Calculated properties

Compound & Symmetry & Theory & Remark & Total magnetic moment per atom [μ_B/atom] & measured \\
\hline
Ag$_2$MgGeO$_4$ & I-4, No. 82 & r²SCAN & - & 0.0 & - \\
Tl4Al3Ge3O12F & P-43n & r²SCAN & - & 0.0 & - \\
MgAs$_2$O$_6$ & P-31m, No. 162 & r²SCAN & - & 0.0 & - \\
Cu4AlSi & Amm2 & r²SCAN & - & 0.0 & - \\
NbWReS$_6$ & P2$_1$/m, No. 11 & r²SCAN & - & 0.0 & - \\
TiNb$_3$C$_3$ & Pm-3m, No. 221 & GGA-PBEsol & - & 0.0 & - \\
Cs$_4$Te$_2$Se$_3$S & P1, No. 1 & r²SCAN+rVV10 & - & 0.0 & - \\
AlIrO4 & I41md & r²SCAN & the magnetic order is undecided & 0.0 & - \\
Bi2NiTiO6 & R3 & r²SCAN+U & - & 0.0 & - \\
In$_4$S$_3$ & C2/m, No. 12 & r²SCAN & - & 0.0 & - \\
MgTiO$_2$F$_2$ & Pc, No. 7 & r²SCANh & - & 0.0 & - \\
Cu$_3$TiTe$_4$ & P-43m, No. 215 & r²SCAN+rVV10 & - & 0.0 & - \\
beryllium diphosphide (BeP$_2$) & I-42d, No. 122 & HSE & - & 0.0 & - \\
Ag2NiTeO5 & P-1 & r²SCAN+U & the magnetic order is undecided & 0.0 & - \\
CaZn2TiTaN5 & Cc & HSE & - & 0.0 & - \\
CaCdSnP$_2$ & R-3m, No. 166 & r²SCAN & - & 0.0 & - \\
YFe3 & R-3m & r²SCAN & - & 1.6 & net moment = 1.33 μB/atom (at 2 K, by SQUID magnetometry, on a polycrystal) \\
Pt$_3$Ga$_2$ & R-3c, No. 167 & GGA-PBEsol & - & 0.0 & - \\
HfGeS$_4$ & C2/m, No. 12 & r²SCAN & - & 0.0 & - \\
Li12Al3Si4 & I-43d & r²SCAN & - & 0.0 & - \\
Pt$_3$Bi$_2$Sb & Cmcm, No. 63 & r²SCAN+rVV10 & - & 0.0 & - \\
NaAlSn$_4$Ge & P1, No. 1 & r²SCAN+rVV10 & - & 0.0 & - \\
TaRe2B & Cmcm & r²SCAN & - & 0.0 & - \\
WMo$_7$O$_{24}$ & P1, No. 1 & r²SCAN+U & - & 0.0 & - \\